Within HSE06, AuCuCl<sub>4</sub> [P2/c] is found to have a calculated energy gap of 0.85 eV.
Within DD-r2SCANH with spin-orbit coupling, SnPbO<sub>2</sub> [Pc] is found to have a calculated energy gap of 2.55 eV.
Within r2SCANh, LiCsS [P4/nmm] is found to have a calculated energy gap of 3.54 eV.
Within GW (G₀W₀@r2SCAN), SiAs<sub>2</sub>S<sub>5</sub> [C2] (start: r²SCAN) is found to have a calculated energy gap of 3.99 eV.
Pb<sub>2</sub>BaI<sub>6</sub> [R-3] was studied in HSE06, where its calculated energy gap equals 3.68 eV.
Within HSE06, Be<sub>4</sub>ZnO<sub>5</sub> [Pna2<sub>1</sub>] is found to have a calculated energy gap of 6.84 eV.
ScFeO<sub>3</sub> [R-3] was studied in r2SCAN+U, where its calculated energy gap equals 2.49 eV.
Within HSE06, PbCuO2 [P4/nmm] is found to have a calculated energy gap of 0.52 eV.
Within HSE06, Rb2NbCl6 [I4/mmm] is found to have a calculated energy gap of 1.59 eV.
Ba2AsBr [No. 166] was studied in HSE06, where its calculated energy gap equals 1.78 eV.
lithium perchlorate [Pnma] was studied in HSE06, where its calculated energy gap equals 8.42 eV.
Na3LaBr6 [R3] was studied in HSE06, where its calculated energy gap equals 5.68 eV.
Within r2SCAN+rVV10, Cu2ZnGeSe4 [I-4] is found to have a calculated energy gap of 0.33 eV. As measured, it has a band gap of 1.38 eV (powder, diffuse reflectance).
sulvanite copper tantalum sulfide was studied in HSE06, where its calculated energy gap equals 2.97 eV. Experiment gives Cu3TaS4 (P-43m) a band gap of 2.75 eV (powder, optical measurement).
Within HSE06, As<sub>2</sub>OI<sub>4</sub> [P-1] is found to have a calculated energy gap of 2.49 eV.
trichlorosulfonium hexachloroantimonate [R-3m] was studied in r2SCAN+D4, where its calculated energy gap equals 2.12 eV.
TlAg2PS4 [I-42m] was studied in r2SCANh, where its calculated energy gap equals 2.54 eV.
Within PBE, Ag<sub>2</sub>NiCs<sub>4</sub>O<sub>2</sub> [P4<sub>2</sub>/mmc] is found to have a calculated energy gap of 0.31 eV.
Within r2SCAN+U, NaVF3 [Imma] is found to have a calculated energy gap of 2.30 eV.
LiBO2 [Pna21] (start: r²SCAN) was studied in GW (G₀W₀@r2SCAN), where its calculated energy gap equals 11.60 eV. Experiment gives LiBO2 (P21/c) an optical gap of 7.56 eV (vacuum-UV transmission cutoff).
Pb<sub>2</sub>GeSe<sub>4</sub> [Ama2] was studied in HSEsol, where its calculated energy gap equals 1.74 eV. In the lab, Pb2GeSe4 (α, monoclinic) shows a band gap of 1.42 eV.
CrCm<sub>6</sub>O<sub>12</sub> [R-3] was studied in r2SCAN, where its calculated energy gap equals 0.00 eV.
NaBC [P63/mmc] was studied in r2SCAN+rVV10, where its calculated energy gap equals 1.35 eV.
SrBeB2C [Pnma] was studied in r2SCAN, where its calculated energy gap equals 0.00 eV.